First-principles data

C₁₉H₁₁Cl₂N₃O₂S (space group P1̄, #2) was studied in r²SCAN+rVV10, where its volume equals 11.0 Å³ per atom. Within r²SCAN+U, Rb₂MgCrF₆ (space group I4/mmm, #139) is found to have a volume of 14.2 Å³ per atom. HfCo2Au (space group P4/mmm) was studied in r2SCAN, where its volume equals 14.2 Å³ per atom. Zr₄NiGa (space group I422, #97) was studied in r2SCAN, where its volume equals 19.3 Å³ per atom. Mg2NiNb2O8 (space group C2/c) was studied in r²SCAN+U, where its volume equals 10.9 Å³ per atom. Within r²SCAN+U, La₂BiNiO₆ (space group P2₁/c, #14) is found to have a volume of 14.0 Å³ per atom. Within r²SCAN+rVV10, K₃TlTh₂S₆ (space group C2/m, #12) is found to have a volume of 28.8 Å³ per atom. Within r2SCAN, Sc₃Co₂Si₇ (space group Cmmm, #65) is found to have a volume of 14.8 Å³ per atom. Sr₃GaGe₃ (space group C2/m, #12) was studied in r2SCAN, where its volume equals 26.8 Å³ per atom. LuPdAl (space group P6̄2m, #189) was studied in r2SCAN, where its volume equals 18.9 Å³ per atom. Nb₂V₃Mo (space group R3̄m, #166) was studied in r2SCAN, where its volume equals 15.6 Å³ per atom. Within r2SCAN, CdO (space group P63/mmc) is found to have a volume of 15.3 Å³ per atom. Measurements on CdO (Fm-3m) find a volume of 12.94 Å³/atom (diffraction). RaMg₂As₂ (space group P3̄m1, #164) was studied in r²SCAN+rVV10, where its volume equals 27.9 Å³ per atom. Within r²SCAN+rVV10, Sr₃CaBi₂ (space group Ibam, #72) is found to have a volume of 37.0 Å³ per atom. Within r²SCAN+rVV10, Na₂TbDyTe₄ (space group P2/m, #10) is found to have a volume of 31.0 Å³ per atom. Within r²SCAN+U+rVV10, KNa2CrBr6 (space group R3) is found to have a volume of 29.4 Å³ per atom. Within r2SCAN, Sr₆PtZn₂ (space group P2₁/c, #14) is found to have a volume of 39.6 Å³ per atom. Within r²SCAN+U, TlUO₃ (space group Pm3̄m, #221) is found to have a volume of 16.3 Å³ per atom. Within r2SCAN, Ba₂Sr₆Mg (space group P6̄m2, #187) is found to have a volume of 55.5 Å³ per atom. Zr₆NiC₄ (space group Cmcm, #63) was studied in r2SCAN, where its volume equals 14.8 Å³ per atom. Within r2SCAN, Li₂Ca₃N₆ (space group Pmma, #51) is found to have a volume of 12.3 Å³ per atom. CaPdP (space group Pmc2₁, #26) was studied in r2SCAN, where its volume equals 19.8 Å³ per atom. Within r2SCAN, Li2NbO2N (space group C2/c) is found to have a volume of 9.6 Å³ per atom. BaCaN (space group R3m, #160) was studied in r²SCAN+rVV10, where its volume equals 28.6 Å³ per atom.